Simulation summary

vdW-DF-cx run on AlBN2 (P3m1), (11-20) surface, 7.1 Å film (remark: doubtful: it includes the strain energy of another functional's geometry) finished: specific surface energy = 1.41 J m⁻²
PBE run on orthorhombic lanthanum manganese silicide LaMnSi2 (Cmcm, no. 63), (001) slab, 6.0 Å thin film finished: magnetic moment per atom = 0.64 μB per atom
PBE+D3(BJ) run on monoclinic W3S5Te (Cm, no. 8), free-standing 2D crystal, 1-layer slab (remark: doubtful) finished: ionization energy = 5.04 eV
PBE run on ZnCd5S2Se4 (R3) (remark: doubtful: it includes the strain energy of another functional's geometry) finished: ΔEf = -0.63 eV/atom
PBEsol+D3(BJ) run on MgCd3S3Se (R3m), neutral Cd vacancy (next to 1 S and 3 Se), 32-atom cell (remark: doubtful: the moment doesn't fit the electron count, so bands are partly filled on this k-mesh) finished: calculated max. energy gap near EF = 1.059 eV, calculated energy separation between the highest filled and lowest empty states = 0.000 eV
PBE run on monoclinic zinc tin oxide ZnSnO3 (C2/m, no. 12), gallium dopant on a tin site, with 16.7% gallium finished: net spin magnetisation per cell = 0.999 Bohr magnetons, largest local magnetic moment (spin contribution) = 0.247 Bohr magnetons
MACE-MPA-0 (machine-learned potential) run on trigonal Ni6AuCu2Sn3 intermetallic (P-3m1, no. 164), (10-10) slab, 10.9 Å thin film finished: specific surface energy = 1.26 J m⁻²
PBEsol run on monoclinic Si2CGe (Pm, no. 6), neutral germanium vacancy (site 3 of 3), 24-atom simulation cell finished: mean outward displacement of first-shell atoms from the defect site = -0.253 Å, maximum change in position of a host atom = 0.435 Å
WC run on orthorhombic Pt3Cu intermetallic (Pmmm, no. 47), (110) slab, 6.8 Å thin film finished: vacuum work function = 5.76 eV
LDA run on orthorhombic NiAl intermetallic (Cmmm, no. 65), with +1.6% equibiaxial strain applied parallel to (110) finished: N(E) within ~0.4 eV of EF = 0.424 states/eV per atom
PBEsol run on trigonal palladium platinum telluride Pd3PtTe4 (P-3m1, no. 164), (10-10) slab, 10.8 Å thin film finished: specific surface energy = 0.56 J m⁻²
PBEsol run on rhombohedral ordered Mg0.25Zn0.75O (R3m, no. 160) finished: atomic volume = 11.8 Å3/atom
PBE+D3(BJ) run on AuIn2 (Fm-3m), (111) surface, 11.3 Å film (remark: doubtful: it includes the strain energy of another functional's geometry) finished: specific surface energy = 0.83 J m⁻²
PBE run on 1T'-MoTe2, free-standing 2D crystal, number of layers: 2 finished: vacuum work function = 4.39 eV [experimental value: MoTe2 (1T' (monoclinic), P21/m): work function = 4.5 eV (film, UPS)]
PBE run on orthorhombic iron cobalt boride FeCoB (Pbcm, no. 57), (010) slab, 7.5 Å thin film finished: mean nearest-neighbor separation = 2.038 Å, z_max − z_min of the slab's atomic positions = 6.537 Å, minimum distance between any two atoms = 1.857 Å
PBEsol run on cubic BaSnO3 (Pm-3m, no. 221) finished: atomic volume = 14.1 Å3/atom [experimental value: volume = 13.87 Å³/atom (diffraction)]
WC run on lonsdaleite (C) (P63/mmc, no. 194), (10-11) slab, H-capped slab of thickness 6.8 Å finished: CBM depth below vacuum = 0.77 eV
HSE06 run on tetragonal calcium tantalum oxide CaTa2O6 (P42/mnm, no. 136), (100) slab, 9.8 Å thin film finished: CBM depth below vacuum = 4.26 eV
LDA run on Mg4SSe3 (Pm), neutral S vacancy, 32-atom cell, from the pure elements (remark: doubtful: it includes the strain energy of another functional's geometry) finished: E_form = 4.29 eV
PET-OMat-S (machine-learned potential) run on monoclinic MnFe2CoNi2 intermetallic (P2/m, no. 10), (001) slab, 6.1 Å thin film finished: specific surface energy = 1.91 J m⁻²
r²SCAN run on hexagonal potassium phosphide K3P (P63/mmc, no. 194) finished: calculated band-gap energy = 0.75 eV
PET-OMAD-S (machine-learned potential) run on orthorhombic vanadium tungsten nitride VWN2 (Imm2, no. 44), (100) slab, 7.0 Å thin film finished: specific surface energy = 2.89 J m⁻²
PET-OMat-S (machine-learned potential) run on trigonal lithium aluminum sulfide LiAlS2 (P3m1, no. 156), (11-20) slab, 5.6 Å thin film finished: specific surface energy = 0.31 J m⁻²
revPBE run on cotunnite-type CaH2 (Pnma, no. 62), neutral hydrogen vacancy (4-fold site), 24-atom simulation cell (remark: doubtful) finished: net spin magnetisation per cell = 0.000 Bohr magnetons, largest local magnetic moment (spin contribution) = 0.000 Bohr magnetons
PBEsol run on triclinic KCrSbAsS7 (P1, no. 1) finished: density ρ = 3.117 g/cm3, mean nearest-neighbor separation = 2.359 Å, a-axis lattice constant = 6.314 Å, lattice parameter b = 6.616 Å, c lattice constant = 6.660 Å, mean interatomic distance between arsenic and its 4 nearest neighbouring atoms = 2.203 Å
PBE0 run on Cd2ZnSSe2 (I-4m2) finished: calculated max. energy gap near EF = 2.468 eV, calculated energy separation between the highest filled and lowest empty states = 2.468 eV
PET-MAD-S 1.6 (machine-learned potential) run on Cu3Au-type HfIr3, (111) slab, 4.5 Å thin film finished: specific surface energy = 2.71 J m⁻²
PET-OMat-S (machine-learned potential) run on Co2PtSi6 (P-3m1), (10-10) surface, 6.6 Å film finished: specific surface energy = 1.51 J m⁻²
PET-OMat-S (machine-learned potential) run on clausthalite (PbSe) finished: longitudinal sound speed in the polycrystalline material = 3.024 km/s, speed of sound (shear waves, polycrystal) = 1.682 km/s, θD from the mean sound velocity = 179.4 K [experimental value: longitudinal speed of sound = 3220 m/s (NaCl type), transverse speed of sound = 1.76 km/s (NaCl type), Debye temperature = 138 K (cubic, single crystal)]
rev-vdW-DF2 run on trigonal YAgMg intermetallic (P31m, no. 157), neutral magnesium antisite on the silver site, 27-atom supercell, elemental reference states (remark: doubtful: it includes the strain energy of another functional's geometry) finished: E_form = 0.15 eV
PBE run on Cs2HfCl6 (Fm-3m), (111) surface, 11.9 Å film (remark: doubtful: it includes the strain energy of another functional's geometry) finished: specific surface energy = 0.03 J m⁻²
PBEsol run on tetragonal zirconium tin selenide ZrSnSe4 (I-4, no. 82) finished: atomic volume = 30.1 Å3/atom